Calculated properties

- GaScYN3 (space group P3m1): PET-OMat-S+D3(BJ) (machine-learned potential) lowest zone-centre optic mode frequency (negative when imaginary) 91.51 cm⁻¹
- KTaO3 (space group Pm-3m), -1.2% biaxial strain in the (001) plane: DFT (PBE) V/N 12.8 Å³ per atom [measured: unstrained KTaO3 (Pm-3m): volume = 12.69 Å³/atom (298 K, diffraction)]
- rock-salt ZrN (space group Fm-3m): WC density of electronic states g(E) within roughly 0.2 eV on either side of the Fermi level 0.327 states/eV per atom, mean Fermi velocity ⟨vF⟩ 10.35 10⁵ m/s
- PdCu2H2 (space group I4/mmm): DFT (PBEsol) density of electronic states g(E) within roughly 0.2 eV on either side of the Fermi level 0.247 states/eV per atom, directionally averaged bare plasma frequency 5.540 eV, ωp (basal plane) 5.681 eV, ωp ∥ c 5.244 eV, product of resistivity and electron mean free path, averaged over directions 11.28 10⁻¹⁶ Ω m², basal-plane resistivity scaling figure of merit (ρ0λ) 9.570 10⁻¹⁶ Ω m²
- Hg3Zr (space group Pm-3m): optB88-vdW density of electronic states g(E) within roughly 0.2 eV on either side of the Fermi level 0.839 states/eV per atom, mean Fermi velocity ⟨vF⟩ 3.940 10⁵ m/s
- fluorite-type LaH2 (space group Fm-3m), +1% biaxial strain in the (001) plane: DFT (PBEsol) (remark: without LO-TO splitting) top zone-centre optical mode 954 cm⁻¹
- Ga2InSb3 (space group I-4m2): DFT (PBE) lowest zone-centre optic mode frequency (negative when imaginary) 42.41 cm⁻¹
- B3N2P (space group I-4m2): AM05 (remark: without LO-TO splitting) top zone-centre optical mode 1038 cm⁻¹
- LaGe2 (space group I4/mmm): DFT (PBE) density of electronic states g(E) within roughly 0.2 eV on either side of the Fermi level 0.453 states/eV per atom, mean Fermi velocity ⟨vF⟩ 6.634 10⁵ m/s
- L1₁-ordered CuPt, +3% biaxial strain in (0001), no Poisson relaxation: DFT (PBE) (remark: doubtful) density of electronic states g(E) within roughly 0.2 eV on either side of the Fermi level 0.504 states/eV per atom, mean biaxial stress (tension positive) 11.68 GPa
- B2 TlY: DFT (PBEsol) (remark: without LO-TO splitting) top zone-centre optical mode 104 cm⁻¹
- AlTiN2 (space group P-4m2): DFT (PBEsol) bulk modulus 200 GPa
- NiSc (space group Pm-3m), at p = 4 GPa: DFT (PBEsol) bulk modulus 135 GPa
- CaAl2Si2-type Mg2BaAs2: PET-OMAD-S (machine-learned potential) V/N 26.5 Å³ per atom
- ZB InP: PET-OMAD-S (machine-learned potential) V/N 25.4 Å³ per atom [measured: volume = 25.41 Å³/atom (diffraction)]
- WC-type MoP: vdW-DF-C09 density of electronic states g(E) within roughly 0.2 eV on either side of the Fermi level 0.386 states/eV per atom, mean Fermi velocity ⟨vF⟩ 6.265 10⁵ m/s
- ordered Si0.5Ge0.5 (space group P-3m1): HSE06 hybrid DFT calculated bandgap 0.81 eV [measured: Si0.5Ge0.5 (alloy, amorphous): optical gap = 1.45 eV (film, hydrogenated a-Si,Ge:H, about 50 at.% Ge, glow discharge, Tauc plot)]
- Na2F (space group P-3m1): r2SCAN meta-GGA (remark: doubtful) phonon-limited resistivity along the c axis at 300 K 206.0 uOhm cm, EPC constant λ 0.095
- Mg2CdN2 (space group P-3m1): PET-OMat-S (machine-learned potential) V/N 13.0 Å³ per atom
- TaMo2CN2 (space group P3m1): PET-MAD-S 1.6 (machine-learned potential) bulk modulus 268 GPa
- TiB2 (space group P6/mmm), on the lattice of MgB2: DFT (PBEsol) elastic modulus C33 284.9 GPa, elastic modulus C44 169.9 GPa, directionally averaged bare plasma frequency 3.478 eV, ωp (basal plane) 3.492 eV, ωp ∥ c 3.450 eV, product of resistivity and electron mean free path, averaged over directions 24.51 10⁻¹⁶ Ω m² [measured: unstrained TiB2 (P6/mmm): C33 = 440 GPa (single crystal), C44 = 260 GPa (single crystal, dynamic resonance)]
- hexagonal La2O3: r2SCAN meta-GGA calculated minimum direct energy gap 4.363 eV [measured: La2O3 (C-form, Ia-3): optical gap = 5.6 eV (film, onset of strong absorption, UV absorption edge)]
- rock-salt NaF (space group Fm-3m), at 6 GPa: r²SCAN+rVV10 calculated minimum direct energy gap 7.920 eV [measured: NaF (Fm-3m) at ambient pressure: band gap = 11.5 eV (approximate value)]
- B2 RuTi: r2SCAN meta-GGA density of electronic states g(E) within roughly 0.2 eV on either side of the Fermi level 0.225 states/eV per atom, mean Fermi velocity ⟨vF⟩ 7.495 10⁵ m/s, directionally averaged bare plasma frequency 4.711 eV, product of resistivity and electron mean free path, averaged over directions 16.57 10⁻¹⁶ Ω m²
- hcp Cd: DFT (PBEsol) lowest zone-centre optic mode frequency (negative when imaginary) 36.87 cm⁻¹
- delta-HfN: DFT (PBEsol) lattice parameter a 4.490 Å, ρ_calc 14.12 g/cm^3, ⟨dNN⟩ 2.245 Å [measured: a = 4.54 Å (rock-salt), density = 13.8 g/cm³]
- LaI (space group P6_3/mmc): r2SCAN meta-GGA Debye temperature from elastic constants 223.4 K
- sinoite (Si2N2O), at p = 4 GPa: DFT-LDA (remark: doubtful) hole effective mass mh* harmonically averaged over directions 3.315 m₀
- B1 PbTe: r²SCAN+rVV10 V/N 34.2 Å³ per atom [measured: volume = 33.36 Å³/atom (120 K, diffraction)]
- rock-salt SrS, (001) in-plane biaxial strain of -0.75%: DFT (PBE) (remark: doubtful) electron effective mass 0.41 m₀
- PdHfSi (space group Pnma): DFT (PBEsol) lattice parameter a 6.523 Å, b 3.848 Å, lattice parameter c 7.521 Å, ρ_calc 11.01 g/cm^3, ⟨dNN⟩ 2.547 Å [measured: a = 6.57, b = 3.874, c = 7.565 Å (diffraction, on the paper's own axes)]
- Cd2SrSb2 (space group P-3m1): PET-OMAD-S (machine-learned potential) elastic modulus C44 9.57 GPa, VRH Poisson's ratio 0.326, isotropic aggregate VP 3.164 km/s, shear sound speed (polycrystalline) 1.608 km/s, Debye temperature from elastic constants 173.5 K